Simulation summary

Q: What does DFT (r2SCAN) give for CaMg2Au4 (I4/mmm)?
A: The modulus of rigidity is 28.4 GPa, the modulus of elasticity in tension is 76.6 GPa, the Poisson's ratio ν is 0.35, the D_calc is 10.6 g/cm^3, the bulk modulus −V(∂P/∂V) is 84.4 GPa and the A^U is 0.74.

Q: What does r2SCAN+rVV10 give for YAlSe3 (Pm, No. 6)?
A: The modulus of rigidity is 12.5 GPa, the modulus of elasticity in tension is 31.8 GPa, the Poisson's ratio ν is 0.28, the D_calc is 3.78 g/cm^3, the bulk modulus −V(∂P/∂V) is 21.9 GPa and the A^U is 2.2.

Q: What does DFT (r2SCAN) give for CaBi2ScO6 (R3)?
A: The modulus of rigidity is 41.8 GPa, the modulus of elasticity in tension is 112 GPa, the Poisson's ratio ν is 0.34, the D_calc is 6.88 g/cm^3, the bulk modulus −V(∂P/∂V) is 109 GPa and the A^U is 0.23.

Q: What does r2SCAN+rVV10 give for C16H38Br2N2O2 (P-1)?
A: The modulus of rigidity is 4.9 GPa, the modulus of elasticity in tension is 13.1 GPa, the Poisson's ratio ν is 0.34, the D_calc is 1.51 g/cm^3, the bulk modulus −V(∂P/∂V) is 13.2 GPa and the A^U is 5.3.

Task: estimate the DFT (r2SCAN) result for ScNbMo4 (F-43m).
Answer: modulus of rigidity 67.6 GPa, modulus of elasticity in tension 182 GPa, Poisson's ratio ν 0.35, D_calc 8.24 g/cm^3, bulk modulus −V(∂P/∂V) 200 GPa and A^U 0.14

Q: What does DFT (r2SCAN) give for CaRhZn2Ga (Imm2, No. 44)?
A: The modulus of rigidity is 23.4 GPa, the modulus of elasticity in tension is 64.0 GPa, the Poisson's ratio ν is 0.37, the D_calc is 6.37 g/cm^3, the bulk modulus −V(∂P/∂V) is 77.4 GPa and the A^U is 2.1.

Task: estimate the DFT (r2SCAN) result for Sc2Ge3 (Immm).
Answer: modulus of rigidity 48.9 GPa, modulus of elasticity in tension 124 GPa, Poisson's ratio ν 0.27, D_calc 5.41 g/cm^3, bulk modulus −V(∂P/∂V) 87.1 GPa and A^U 0.46

Q: What does DFT (r2SCAN) give for Sc2Pd3Sn (P-3m1, No. 164)?
A: The modulus of rigidity is 38.0 GPa, the modulus of elasticity in tension is 104 GPa, the Poisson's ratio ν is 0.37, the D_calc is 8.29 g/cm^3, the bulk modulus −V(∂P/∂V) is 130 GPa and the A^U is 1.5.

Measurements on ZnGa2O4 (Fd-3m) find a Young's modulus of 227 GPa (polycrystal). Measurements on ZnGa2O4 (Fd-3m) find a density of 6.1544 g/cm³. Measurements on ZnGa2O4 (spinel, Fd-3m) find a bulk modulus of 233 GPa.
Task: estimate the DFT (r2SCAN) result for ZnGa2O4 (Imma).
Answer: modulus of rigidity 87.8 GPa, modulus of elasticity in tension 231 GPa, Poisson's ratio ν 0.31, D_calc 6.22 g/cm^3, bulk modulus −V(∂P/∂V) 205 GPa and A^U 0.57

Task: estimate the DFT (r2SCAN) result for Nb2Ni2GeSi (Pmc2_1, No. 26).
Answer: modulus of rigidity 90.9 GPa, modulus of elasticity in tension 239 GPa, Poisson's ratio ν 0.31, D_calc 8.12 g/cm^3, bulk modulus −V(∂P/∂V) 212 GPa and A^U 0.34

Task: estimate the DFT (r2SCAN) result for CaMgPt2Ga2 (P-3m1).
Answer: modulus of rigidity 36.5 GPa, modulus of elasticity in tension 95.9 GPa, Poisson's ratio ν 0.31, D_calc 8.71 g/cm^3, bulk modulus −V(∂P/∂V) 76.3 GPa and A^U 0.93

When CuScSe2 (trigonal, P-3) is measured, the density is 5.39 g/cm³ (X-ray).
Task: estimate the DFT (r2SCAN) result for CuScSe2 (C2/m).
Answer: modulus of rigidity 33.9 GPa, modulus of elasticity in tension 86.0 GPa, Poisson's ratio ν 0.27, D_calc 5.33 g/cm^3, bulk modulus −V(∂P/∂V) 60.7 GPa and A^U 0.37

Task: estimate the DFT (r2SCAN) result for LaZnAl (C2/m, No. 12).
Answer: modulus of rigidity 40.0 GPa, modulus of elasticity in tension 96.9 GPa, Poisson's ratio ν 0.21, D_calc 5.55 g/cm^3, bulk modulus −V(∂P/∂V) 55.3 GPa and A^U 0.61

Q: What does DFT (r2SCAN) give for Ti5In2C3 (R-3m)?
A: The modulus of rigidity is 116 GPa, the modulus of elasticity in tension is 277 GPa, the Poisson's ratio ν is 0.20, the D_calc is 5.98 g/cm^3, the bulk modulus −V(∂P/∂V) is 150 GPa and the A^U is 0.09.

Task: estimate the DFT (r2SCAN) result for ScAg2Al (Fm-3m, No. 225).
Answer: modulus of rigidity 32.7 GPa, modulus of elasticity in tension 88.9 GPa, Poisson's ratio ν 0.36, D_calc 6.77 g/cm^3, bulk modulus −V(∂P/∂V) 105 GPa and A^U 3.8

Q: What does DFT (r2SCAN) give for Sr2Pd2Ag (Immm, No. 71)?
A: The modulus of rigidity is 22.5 GPa, the modulus of elasticity in tension is 60.0 GPa, the Poisson's ratio ν is 0.33, the D_calc is 6.75 g/cm^3, the bulk modulus −V(∂P/∂V) is 58.7 GPa and the A^U is 0.72.